First-principles data

Crystal & Space group & System & measured & Functional & Remark & Result \\
\hline
(100)-oriented Pd₂Pt₈Rh surface & C2/m & 6.8 Å film & - & HSE12s & - & calculated band gap E_g 0.00 eV \\
Cd6HgTe7 & R3m & - & - & r2SCAN & - & calculated maximum bandgap in the neighbourhood of the Fermi energy 0.682 eV; calculated HOMO-LUMO gap 0.682 eV \\
Cu₇Co₅ & Cmmm & - & - & r2SCAN & - & lattice parameter along the a axis 5.048 angstrom; lattice constant b 15.09 angstrom; c 3.553 angstrom; mass per unit volume 9.076 g/cc; average nearest-neighbour interatomic distance 2.484 angstrom; Co–neighbour distance averaged over the 12 closest atoms 2.517 angstrom \\
RuTa₂Si₂ & C2/m & - & - & HSE06 & - & calculated HOMO-LUMO gap 0.088 eV \\
Sr2Mg2SiGe & P4mm & neutral Mg-on-Ge antisite, 24-atom cell & - & r2SCAN & - & mean outward NN displacement Δr around the defect 0.058 angstrom; maximum change in position of a host atom 0.139 angstrom \\
RhNi4Cu4 & I4/mmm & (001) surface, 3.5 Å film & - & r2SCAN & - & D(E) averaged from about 0.2 eV below to about 0.2 eV above E_F 0.849 states/eV per atom; spin polarisation near the Fermi level -55.84 %; maximum site-projected spin moment 0.796 Bohr magnetons \\
Ag₂Pt₄SeS₅ & Cm & - & - & PET-OMat-S+D3(BJ) (machine-learned potential) & - & V/N 18.2 Å3/atom \\
CaCs₂Se₂ & Ibam & - & - & PBEsol & - & V/N 40.4 Å3/atom \\
Rb3HCl2 & P-3m1 & - & - & HSE06 & - & calculated lowest direct band-gap energy E_dir 4.807 eV \\
EuGa4 & I4/mmm & - & volume = 20.94 Å³/atom (diffraction) & r2SCAN & - & V/N 20.2 Å3/atom \\
W7Cr6 & R-3m & (10-11) surface, 12.4 Å film & - & r2SCAN & - & surface energy γ 3.47 J/m2 \\
CrAs2 & Pnn2 & Se substituting for As, 1 in 24 & - & PET-OMat-S (machine-learned potential) & - & substitution energy -0.29 eV \\
Al₄CoIr₅ & P4/mmm & - & - & r2SCAN & - & V/N 13.3 Å3/atom \\
(100)-oriented FeMnSi₂ surface & P2₁ & 13.3 Å film & - & PBEsol & - & net magnetization 0.43 μB/atom \\
(010)-oriented Al₂In₂PSb₃ surface & Cm & 10.9 Å film & - & HSE06 & - & surface energy γ 0.54 J/m2 \\
MgH2OCl2 & Pnma & - & formation enthalpy = -231.03 kcal/mol (298 K) & PBEsol+D3(BJ) & doubtful: it includes the strain energy of another functional's geometry & E_f -1.65 eV per atom \\
Ni₉Nb₅Ti & Cm & - & - & HSE12 & - & D(E) averaged from about 0.4 eV below to about 0.4 eV above E_F 0.517 states/eV per atom \\
A15 Nb₃Ge & - & substitutional Au on the Ge site, 1 in 8 & - & revTPSS & doubtful: it includes the strain energy of another functional's geometry & substitution energy 1.06 eV \\
CsAgBr2Cl & I4/mmm & neutral Cl vacancy, 30-atom cell & - & optPBE-vdW & - & calculated maximum bandgap in the neighbourhood of the Fermi energy 1.341 eV; calculated HOMO-LUMO gap 0.000 eV \\
(010)-oriented In₂B₂As₃Sb surface & Cm & 7.4 Å film & - & PBEsol & - & surface energy γ 0.41 J/m2 \\
Ag2In3 & P4/mbm & (100) surface, 7.5 Å film & - & mBEEF & - & work function φ 4.33 eV \\
(112̄0)-oriented ordered Sn₀.₈Ge₀.₂Te surface & R3̄m & 4.4 Å film & - & HISS & - & electron affinity χ 3.69 eV \\
Sn₈AuAg & C222 & - & - & r2SCAN & - & D(E) averaged from about 0.4 eV below to about 0.4 eV above E_F 0.400 states/eV per atom; enthalpy of mixing ΔH_mix from the Ccce end members AuSn₄ and AgSn₄ 0.614 meV atom⁻¹ \\
VTiSc₂O₆ & R3 & - & - & HSE06 & not the ground state & calculated maximum bandgap in the neighbourhood of the Fermi energy 1.615 eV; calculated HOMO-LUMO gap 1.615 eV; maximum site-projected spin moment 2.223 Bohr magnetons \\